When Ba2TbNbO6 in I4/m is calculated with r2SCAN0, the a is 5.946 Å and the c-axis length is 8.472 Å. Experiment gives Ba2TbNbO6 (I4/m) a = 5.984, c = 8.482 Å (diffraction).
When pyrophanite (manganese(II) titanate) in R-3 is calculated with AM05, the a is 5.076 Å and the c-axis length is 14.119 Å. When it is measured, a = 5.155, c = 14.18 Å (pyrophanite, ilmenite type, 298 K, X-ray diffraction).
When HgCl in I4/mmm is calculated with HSEsol, the a is 4.477 Å and the c-axis length is 10.945 Å. When it is measured, a = 4.46, c = 10.91 Å (HgCl type).
When Rh2O3 in R-3c is calculated with r2SCAN+D4, the a is 5.127 Å and the c-axis length is 13.832 Å. When it is measured, a = 5.11, c = 13.82 Å (corundum type).